Simulation summary

Cs2CdSn3Se8 (P212121, #19)
functional: revPBE+D3
enthalpy of formation: -0.61 eV per atom

Hf2SnC MAX phase (P63/mmc, #194)
functional: PBE+D3
shear modulus (isotropic average): 93.5 GPa
tensile modulus (isotropic): 232 GPa
polycrystalline Poisson's ratio ν: 0.239
single-crystal elastic constant C11: 259 GPa
single-crystal elastic constant C12: 65.1 GPa
single-crystal elastic constant C13: 108 GPa
measured: Young's modulus 237 GPa

defect chalcopyrite CdGa2S4
functional: PBE+D3
cell length a: 5.529 Å
c-axis length: 10.213 Å
measured: a = 5.577, c = 10.08 Å (thiogallate)

orthorhombic CaSnO3
functional: r2SCAN+D4
cell length a: 5.673 Å
unit-cell parameter b: 7.876 Å
c-axis length: 5.500 Å
measured: a = 3.93 Å (perovskite, cubic or pseudocubic cell, on the paper's own axes)

NdB6 (Pm-3m)
functional: PBE+D3
cell length a: 4.104 Å
measured: a = 4.12 Å (CaB6 type (D2_1))

RhSi (P21/c)
functional: PET-OMATPES (a learned potential that was trained on r2SCAN), at its own relaxed structure and not DFT's
enthalpy of formation: -0.80 eV per atom
measured: RhSi (P213): formation enthalpy -122.17 kJ/mol

Cs2CuCl4 (Pnma, #62)
functional: RPBE
cell volume per atom: 40.0 Å³/atom
measured: volume 32.85 Å³/atom (diffraction)

chalcopyrite CuGaS2 (I-42d)
functional: DFT (PBEsol)
enthalpy of formation: -0.61 eV per atom